Computed values

compound, space group, system, theory, remark, result, experiment
CdZnIn4O8, I-4m2, "N on the O site (next to 3 In and 1 Zn), 1 in 16", GGA-PBEsol, -, unit-cell edge length a 6.401 Å; c lattice constant 9.073 Å; average bond length at the dopant site (4 nearest neighbors) 2.161 Å; ΔV_atom/V_atom 0.298 %, -
"silver(II,III) oxide", P2_1/c, "(010) surface plane, 13.8 Å film", GGA-PBEsol, -, specific surface energy 1.06 J m-2, -
SnPb2Ge8Si3, Cm, -, PET-OMat-S (machine-learned potential), -, atomic volume 26.1 Å³ per atom, -
GaAlP2, P3m1, "(11-20) surface, 7.8 Å film", GGA-PBEsol, -, E_vac − E_CBM 3.88 eV, -
Hf3Si3P8, Imm2, "Zr on the Hf site (site 1 of 2), 1 in 6", LDA, -, density of states within about 0.4 eV of the Fermi energy 0.350 states/eV per atom, -
Ga2NAs, P3m1, "(11-20) surface plane, 3.6 Å film", r²SCAN, -, computed energy gap 2.42 eV, -
LaZnSbO, P4/nmm, "(100) surface plane, 8.4 Å film", optB88-vdW, -, E_vac − E_CBM 2.33 eV, -
CaCl2-type TiO2, Pnnm, "V substituting for Ti, under -1.2% of biaxial strain in the (100) plane, 1 in 8", mBJ, -, total spin magnetic moment of the cell 1 Bohr magnetons; highest spin magnetic moment among all atomic sites 0.862 Bohr magnetons, -
Co3PtSi4, R3, -, r²SCAN, "doubtful: the average over energy may be far from the value at the Fermi level itself, and can even change the other way", density of states within about 0.4 eV of the Fermi energy 0.341 states/eV per atom, -
aluminum, Fm-3m, "neutral H interstitial, 27-atom cell, from the pure elements", AM05, doubtful: it includes the strain energy of another functional's geometry, formation enthalpy 0.70 eV, -
MgSiO3, C2/m, -, vdW-DF, -, CBM effective mass 0.45 m_0, -
AgCu, P3m1, "(11-20) surface, 5.5 Å film", LDA, -, vacuum work function 4.69 eV, -
NbBiCl, P3m1, "two-dimensional crystal, 1 layer", GGA-PBE, -, density of states within about 0.2 eV of the Fermi energy 0.547 states/eV per atom, -
lonsdaleite-type tin, -, "(0001) surface plane, 3.9 Å film, hydrogen-capped", r2SCAN+D3(BJ), -, computed energy gap 0.76 eV, "bulk Sn (α (gray tin), Fd-3m): band gap = 0.0 eV (zero-gap)"
AlBN2, P3m1, "(11-20) surface plane, 4.3 Å film", HSE06, -, computed energy gap 3.12 eV, -
β-Ga2Se3, Cc, -, PBE+D4, doubtful: it includes the strain energy of another functional's geometry, formation enthalpy -0.57 eV/atom, Ga2Se3 (phase not stated): formation enthalpy = -406 kJ/mol
Al6PAs5, P3m1, "Pb on the Al site (site 5 of 6), 1 in 18", PBE+D3(BJ), -, computed largest spacing between adjacent energy levels near the Fermi level 0.803 eV; computed E_LUMO − E_HOMO 0.000 eV, -
In3GaAl2N6, Cm, -, PET-OMAD-S (machine-learned potential), -, atomic volume 13.1 Å³ per atom, -
Ta3C2Si, P63/mmc, -, GGA-PBE, -, density of states within about 0.4 eV of the Fermi energy 0.449 states/eV per atom, -
HfTiW2O8, P1, -, r²SCAN, -, atomic volume 10.5 Å³ per atom, -
KNaH2SeS, Pm, -, PBE0+D3(BJ), -, computed energy gap 4.37 eV, -
thortveitite-type indium disilicate, -, -, GGA-PBEsol, -, unit-cell edge length a 6.624 Å; b-axis length 8.632 Å; c lattice constant 4.723 Å; ρ 5.015 g/cm^3; average nearest-neighbour interatomic distance 1.721 Å; angle between the a and c axes of the conventional cell 102.7 degrees, "a = 6.626, b = 8.604, c = 4.707 Å (single crystal, 300 K, single-crystal X-ray diffraction, on the paper's own axes), density = 5112 kg/m³, or 5.112 g/cm³"
In3GaTeSe3, Cm, "two-dimensional crystal, 1 layer", SevenNet-0+D3(BJ) (machine-learned potential), -, formation enthalpy -0.39 eV/atom, -
SnHfNb2S8, P3m1, "neutral native Nb interstitial, 48-atom cell", PBE+D3(BJ), -, largest host-atom relaxation distance 2.868 Å, -
wurtzite cadmium selenide, -, "(10-10) surface plane, 3.7 Å film", WC, -, computed minimum direct energy gap 1.962 eV, bulk CdSe (P63mc): band gap = 1.8 eV (295 K)
manganese phosphide, Pnma, -, SevenNet-0 (machine-learned potential), -, atomic volume 11.8 Å³ per atom, volume = 12.34 Å³/atom (diffraction)
boron phosphide, -, "O on the P site in a sheet, 1 in 16", GGA-PBEsol, -, E_vac − E_CBM 4.16 eV, -
antifluorite Li2Se, Fm-3m, "Cl substituting for Se, 1 in 16", GGA-PBE, -, ΔE_sub 1.30 eV, -
MnP-type ruthenium monophosphide, -, "(100) surface plane, 5.5 Å film", GGA-PBEsol, -, density of states within about 0.2 eV of the Fermi energy 1.091 states/eV per atom, -
BaMg2Tl, Fm-3m, "Zn on the Tl site, 1 in 8", r²SCAN, -, density of states within about 0.4 eV of the Fermi energy 0.375 states/eV per atom, -
Fe3Co2, R-3m, -, LDA, -, density of states within about 0.2 eV of the Fermi energy 1.061 states/eV per atom; spin polarization near E_F -39.14 %; highest spin magnetic moment among all atomic sites 2.435 Bohr magnetons, -
SnGe4Si, Imm2, -, PET-OMat-S (machine-learned potential), -, G_VRH 37.03 GPa; VRH Young's modulus 90.43 GPa; Voigt-Reuss-Hill Poisson ratio ν_VRH 0.221; empirically estimated Vickers hardness 5.591 GPa; polycrystalline longitudinal sound velocity 4.644 km s⁻¹; transverse acoustic velocity v_T in polycrystalline form 2.779 km s⁻¹, -